- indium monobromide (InBr) in Cmcm: HSE06@PBE calculated band gap 1.49 eV; vs expt.: band gap = 2.13 eV (single crystal, 2 K, wavelength-modulated absorption)
- Ge$_4$S$_2$SeTe in Pm: GW (G0W0@PBEsol) (remark: doubtful: the step to a band edge, which was taken from another method's bands, may not hold here) calculated band gap 0.45 eV
- Y$_3$TaO$_7$ in C222$_1$: DFT (PBEsol) calculated band gap 3.49 eV
- Hf$_3$Nb$_2$Mo$_3$N$_8$ in Pm: rVV10 calculated band gap 0.00 eV
- CdZnS$_2$ in P3m1: HSE06@PBE calculated band gap 2.28 eV
- Hf$_2$TiS$_3$Se$_3$ in P3m1: GLLB-SC calculated band gap 0.54 eV
- Cd4SeTe3 in P-4m2: HSE06@PBE calculated band gap 1.35 eV
- MoWSe$_4$ in P-3m1, uniaxial [11-20] strain of -1.2%: HSE06@PBE calculated band gap 1.20 eV; vs expt.: Mo0.5W0.5Se2 (monolayer, P63/mmc): optical gap = 1.63 eV (monolayer, 12 K, photoluminescence)
- Ti3AlC2 in P63/mmc, +3% uniaxial strain along [0001]: DFT (PBEsol) calculated band gap 0.00 eV; vs expt.: unstrained Ti3AlC2 (MAX phase, P63/mmc): band gap = 0 eV (a metal, no gap)
- lanthanum metaborate (LaB$_3$O$_6$) in C2/c, (001) in-plane biaxial strain of +2.4%, no out-of-plane cell relaxation: HSE06@PBE calculated band gap 7.65 eV
- ZrMnSn$_2$ in Pmm2, opposite spins on successive (001) layers: DFT (PBE) calculated band gap 0.00 eV
- SiSn in R3m: HSE06 hybrid DFT calculated band gap 0.99 eV
- Pb2SbBr in P3m1, -0.75% biaxial strain in the (0001) plane: PBE0@PBE calculated band gap 1.17 eV
- PbHfS$_3$ in Pnma, uniaxial [010] strain of -1%: HSE06@PBE calculated band gap 2.36 eV
- NaLiMg2F6 in Amm2: HSE06@PBE calculated band gap 9.44 eV
- AgInSTe in I2$_1$2$_1$2$_1$, uniaxial [010] strain of -2.25%: HSE06@PBE calculated band gap 0.96 eV
- titanium monosilicide (TiSi) in Cmmm, biaxially strained by +1% in the (001) plane: DFT-LDA calculated band gap 0.00 eV; vs expt.: unstrained TiSi (Pnma): band gap = 0 eV (metallic, no gap)
- InGa$_5$SbAs$_5$ in P3m1, (0001) in-plane biaxial strain of +2%, no out-of-plane cell relaxation: DFT-LDA calculated band gap 0.00 eV
- Zr$_2$Pt$_2$Te$_3$Se$_5$, two-dimensional crystal: DFT (PBE) calculated band gap 0.00 eV
- silicon(IV) oxide (SiO$_2$) in P3$_1$21: HSE06@PBE calculated band gap 7.87 eV; vs expt.: band gap = 9.0 eV (quartz, approximate)
- WS2, sheet, -1% biaxial strain in its plane: HSE06 hybrid DFT calculated band gap 2.46 eV
- SnReS$_2$Se$_2$ in Cm: r2SCAN meta-GGA calculated band gap 0.00 eV
- Al$_2$AsSb in P-4m2, biaxially strained by -2% in the (001) plane: GW (G0W0@PBE) calculated band gap 1.16 eV
- ordered In0.25Ga0.25Al0.5N in P3m1, trigonal, -1% biaxial strain in the (11-20) plane: DFT (PBE) calculated band gap 1.11 eV
- Ca3SiO in Imma, -1% biaxial strain in the (001) plane: DFT (PBEsol) (remark: doubtful: the gap is so narrow that the bands may be crossed or inverted) calculated band gap 0.04 eV; vs expt.: unstrained Ca3SiO (Imma): band gap = 0.87 eV (powder, diffuse reflectance)
- ScSbS$_3$, two-dimensional crystal: r2SCAN meta-GGA calculated band gap 1.66 eV
- Zr3Co3Ge2Si in P-6: revPBE calculated band gap 0.00 eV
- α-dilithium oxide, 4 GPa: r2SCAN meta-GGA calculated band gap 5.80 eV; vs expt.: Li2O (Fm-3m) at ambient pressure: band gap = 8.0 eV (single crystal)
- sphalerite (zinc monosulfide), biaxially strained by -2% in the (111) plane: GW (G0W0@LDA) calculated band gap 3.21 eV; vs expt.: unstrained ZnS (zincblende, F-43m): band gap = 3.54 eV (300 K, direct)
- LiBiI$_4$ in Imma, biaxially strained by +0.5% in the (001) plane: HSE06@PBE calculated band gap 2.32 eV
- In$_4$AlP$_3$As$_2$ in R3m: DFT (PBE) calculated band gap 0.25 eV
- Ni$_3$Fe in R-3m, uniaxial [0001] strain of -3.6%: DFT (PBEsol) calculated band gap 0.00 eV